First-principles data

tetragonal FeLiP (P4/nmm), ISPIN = 1 by r2SCAN meta-GGA -> rigidity modulus 56 GPa, Young's modulus E 137 GPa
orthorhombic AuAgGd (Pnma) by r2SCAN meta-GGA -> rigidity modulus 27 GPa, Young's modulus E 75 GPa
Lu3SnN (Pm-3m) by r2SCAN meta-GGA -> rigidity modulus 63 GPa, Young's modulus E 157 GPa
rhombohedral Gd2CaB6C3 (R-3m) by r2SCAN meta-GGA -> rigidity modulus 95 GPa, Young's modulus E 234 GPa
cubic NaBeF3 (sodium trifluoroberyllate) (Pm-3m) by r2SCAN meta-GGA -> rigidity modulus 61.3 GPa, Young's modulus E 156 GPa
antiperovskite Y3TlC (Pm-3m) by r2SCAN meta-GGA -> rigidity modulus 70.6 GPa, Young's modulus E 165 GPa
DyWB3 (P21/m) by GGA-PBE -> rigidity modulus 161 GPa, Young's modulus E 385 GPa
monoclinic BiSn7Pd4 (C2/c) by r2SCAN meta-GGA -> rigidity modulus 26 GPa, Young's modulus E 70 GPa
hexagonal IrLi2P (P6_3/mmc) by r2SCAN meta-GGA -> rigidity modulus 27 GPa, Young's modulus E 73 GPa
EuBe2N2 (I4/mcm) by r2SCAN meta-GGA -> rigidity modulus 76.5 GPa, Young's modulus E 189 GPa
monoclinic Bi2AuCuNa4 (C2/m) by r2SCAN+rVV10 -> rigidity modulus 15 GPa, Young's modulus E 38 GPa
hexagonal Cu5Gd (P6/mmm) by GGA-PBE -> rigidity modulus 41 GPa, Young's modulus E 109 GPa
cubic BiAgLi2 (F-43m) by r2SCAN meta-GGA -> rigidity modulus 18 GPa, Young's modulus E 47 GPa
rhombohedral NiGeB2O6 (R-3) by r2SCAN+U -> rigidity modulus 111 GPa, Young's modulus E 280 GPa
tetragonal Ti2S2F (I4/mmm) by GGA-PBE -> rigidity modulus 58 GPa, Young's modulus E 143 GPa
monoclinic TlAsO2 (Cc) by r2SCAN+rVV10 -> rigidity modulus 11 GPa, Young's modulus E 28 GPa
cubic IrMgLiSb (F-43m) by r2SCAN meta-GGA -> rigidity modulus 49 GPa, Young's modulus E 127 GPa
rhombohedral Hg2Ti5C3 (R-3m) by r2SCAN meta-GGA -> rigidity modulus 90 GPa, Young's modulus E 226 GPa
Rb2NaBiF6 (Fm-3m) by GGA-PBE -> rigidity modulus 15.6 GPa, Young's modulus E 40 GPa
orthorhombic FeTiSi (Ima2), ISPIN = 1 by r2SCAN meta-GGA -> rigidity modulus 123 GPa, Young's modulus E 308 GPa
hexagonal BeZrB (P-6m2) by r2SCAN meta-GGA -> rigidity modulus 161 GPa, Young's modulus E 371 GPa
cubic MnOs2Sb (Fm-3m) by r2SCAN meta-GGA -> rigidity modulus 109 GPa, Young's modulus E 283 GPa
rhombohedral AlYF6 (R-3) by r2SCAN meta-GGA -> rigidity modulus 26 GPa, Young's modulus E 43 GPa
rhombohedral Zn2Cd2RbSb3 (R-3m) by r2SCAN+rVV10 -> rigidity modulus 17 GPa, Young's modulus E 44 GPa
tetragonal SiB2P2 (I-4) by r2SCAN meta-GGA -> rigidity modulus 138.5 GPa, Young's modulus E 317 GPa
triclinic Os2Re3V3B4 (P1), ISPIN = 1 by r2SCAN meta-GGA -> rigidity modulus 178 GPa, Young's modulus E 457 GPa
trigonal Zn7Cs4Te5O24 (P312) by r2SCAN+rVV10 -> rigidity modulus 21 GPa, Young's modulus E 56 GPa
rhombohedral AlCoPr2O6 (R-3) by r2SCAN meta-GGA -> rigidity modulus 108 GPa, Young's modulus E 276 GPa
A15 V3Si (Pm-3n), no spin by r2SCAN meta-GGA -> rigidity modulus 49 GPa, Young's modulus E 136 GPa [experiment: V3Si (Pm-3n): Young's modulus = 213 GPa (ultrasonic)]
monoclinic V2NaKN4 (P2_1/m) by r2SCAN+rVV10 -> rigidity modulus 45 GPa, Young's modulus E 116 GPa
rhombohedral HgB2O3F (R-3) by r2SCAN+rVV10 -> rigidity modulus 24.5 GPa, Young's modulus E 64.3 GPa
rhombohedral Sn2V3Nb3 (R32) by GGA-PBE -> rigidity modulus 23 GPa, Young's modulus E 65 GPa